Within DFT (PBEsol), CrSi2 [Fddd] (+1% biaxial strain in the (001) plane) (remark: without LO-TO splitting) is found to have an ω_max(Γ) of 505 cm-1. In the lab, CrSi2 (P6222) shows a highest zone-centre phonon of 456 cm⁻¹ (the highest Raman-active mode, at 295 K, by Raman spectroscopy, on a single crystal).
Cd₂HgMg₃Te₆ [P3m1, #156] was studied in PET-MAD-S 1.6 (machine-learned potential) (remark: without LO-TO splitting), where its ω_max(Γ) equals 281 cm-1.
Within DFT (PBEsol), Ba₂FInO₃ [P4/nmm, #129] (remark: without LO-TO splitting) is found to have an ω_max(Γ) of 579 cm-1.
RhTi₄ [R-3m, #166] was studied in MACE-MPA-0 (machine-learned potential) (remark: without LO-TO splitting), where its ω_max(Γ) equals 234 cm-1.
Within hybrid DFT (HSE06), δ′-NNb (under biaxial strain of -0.5% in the (11-20) plane) (remark: without LO-TO splitting) is found to have an ω_max(Γ) of 702 cm-1.
Within hybrid DFT (HSE06), C49 Si₂Zr (+3% uniaxial deformation along [100]) (remark: without LO-TO splitting) is found to have an ω_max(Γ) of 441 cm-1.
I₆Pb₂Sn [R-3m, #166] was studied in vdW-DF3-opt1 (remark: without LO-TO splitting), where its ω_max(Γ) equals 143 cm-1.
Within MACE-MPA-0+D3(BJ) (machine-learned potential), O₄Sn₃Zn [Amm2, #38] (remark: without LO-TO splitting) is found to have an ω_max(Γ) of 494 cm-1.
Within MACE-MPA-0 (machine-learned potential), B₂Nb₄OSn [P-6m2, #187] (remark: without LO-TO splitting) is found to have an ω_max(Γ) of 452 cm-1.
AuF₆Na [R-3, #148] was studied in DFT (r2SCAN) (remark: without LO-TO splitting), where its ω_max(Γ) equals 625 cm-1.
Within rev-vdW-DF2, alpha-OPb (+3% uniaxial deformation along [001]) (remark: without LO-TO splitting) is found to have an ω_max(Γ) of 399 cm-1.
YWO4 [Cmmm] was studied in DFT (r2SCAN) (remark: without LO-TO splitting), where its ω_max(Γ) equals 817 cm-1.